DFT results

Hf2Ti2Fe3Ir [P4mm], 2 + 2 superlattice by PET-OMat-S (machine-learned potential) → elastic Debye temperature 329.3 K
LaYScGaC [Pmmm], 1 + 1 superlattice by PET-OMAD-S (machine-learned potential) → shear modulus (Hill average) 48.64 GPa, Young's modulus (Hill average) 119.9 GPa, highest zone-centre vibration of the computed cell 332.7 cm⁻¹, Poisson's ratio (Hill average) 0.232, longitudinal speed of sound in a polycrystal 5.143 km/s, transverse speed of sound in a polycrystal 3.038 km/s
WPtCu [P4/nmm] by MS2 → calculated band gap 0.00 eV
Ti2Sb [P63/mmc] by TPSS → density of states within about 0.4 eV of the Fermi level 1.129 states/eV per atom
L10 NiFe by hybrid DFT (HSE06) (remark: doubtful: the result may have an error that comes from the set-up or the analysis) → elastic constant C11 1.95 GPa, elastic constant C12 336.2 GPa, elastic constant C13 235.4 GPa, elastic constant C33 202.7 GPa, elastic constant C44 -56.70 GPa
CoNiGa2 [P4/mmm], 3 + 3 superlattice by PBEsol+SOC → calculated band gap 0.00 eV
HfZrAl3 [Cc], 2 + 2 superlattice by DFT (r2SCAN) → density 6.385 g/cm³, mean distance to the nearest neighbour 2.720 Å, lattice constant a 5.530 Å, lattice constant b 9.532 Å, lattice constant c 7.443 Å, β of the conventional cell 111.6 °
SrIr2B2 [Fddd] by DFT (r2SCAN) → volume 15.4 Å³ per atom [experiment: volume 15.19 Å³/atom (diffraction)]
Mg2PN3 [Cmc21] by DFT (r2SCAN) → lattice constant a 9.712 Å, lattice constant b 5.645 Å, lattice constant c 4.692 Å, density 3.140 g/cm³, mean distance to the nearest neighbour 1.777 Å, mean distance from Mg to its 4 nearest neighbours 2.098 Å [experiment: a = 9.759, b = 5.635, c = 4.743 Å (diffraction, on the paper's own axes)]
ReSTe [F-43m] by PET-MAD-S 1.6 (machine-learned potential) → formation energy -0.46 eV per atom
TaMoRu2Si2 [Pmm2], 2 + 2 superlattice by PET-OMat-S (machine-learned potential) → formation energy -0.42 eV per atom
PrSCl [P4/nmm] by MGGAC → largest spin moment on one atom 1.878 μB